Calculated properties

Within PBEsol, tetragonal CoLaPdSi2 [I-4m2] is found to have a calculated energy gap of 0.00 eV.
Within HSEsol, a two-dimensional crystal of PtS2 is found to have a calculated energy gap of 2.61 eV.
hexagonal SSeZn2 [P63mc] was studied in PBEsol0, where its calculated energy gap equals 3.01 eV.
Within LDA (VWN), tetragonal CS2Ti2 [I4/mmm] (under biaxial strain of +0.5% in the (001) plane) is found to have a calculated energy gap of 0.00 eV.
hexagonal CrMo3N4 [P-6m2] (under biaxial strain of +0.8% in the (0001) plane) was studied in optB88-vdW, where its calculated energy gap equals 0.00 eV.
Within vdW-DF2, anatase-type O2Sn [I41/amd] is found to have a calculated energy gap of 0.32 eV. Experimentally, O2Sn (phase not stated) has a band gap of 3.6 eV (bulk, approximate).
Within PBE, tetragonal Ba3Hf2O9Zr [P4/mmm] is found to have a calculated energy gap of 3.31 eV.
Within PBE+D3(BJ), tetragonal OP2Se2 [P4/nmm] is found to have a calculated energy gap of 0.00 eV.
monoclinic S2Se2SnW [P2/m] was studied in PBEsol, where its calculated energy gap equals 0.00 eV.
YPtIn [P-62m] was studied in LAK, where its calculated energy gap equals 0.00 eV. As measured, it has a band gap of 0 eV (a metal, no gap).
Within HSE06+D3(BJ), monoclinic AgCu5I6 [Pm] (uniaxial [010] strain of +1.5%) is found to have a calculated energy gap of 2.48 eV.
Within AM05, cubic CrCsLiO4 [F-43m] is found to have a calculated energy gap of 2.94 eV.
Within r2SCAN, CuAu-ordered AsGa2Sb (under biaxial strain of +1.6% in the (100) plane) is found to have a calculated energy gap of 0.00 eV. Experimentally, unstrained GaAs0.5Sb0.5 (alloy, F-43m) has a band gap of 0.81 eV.
orthorhombic HfNb2O9Pb3 [Cmmm] (under biaxial strain of +0.5% in the (001) plane) was studied in WC, where its calculated energy gap equals 0.00 eV.
La4TeS3O4 [Cm] (-1% biaxial strain in the (100) plane) was studied in PBE, where its calculated energy gap equals 0.81 eV.
Within HSE06@PBE, trigonal C2HfSi [P3m1] (+2% [0001] uniaxial strain, lateral dimensions fixed) is found to have a calculated energy gap of 1.80 eV.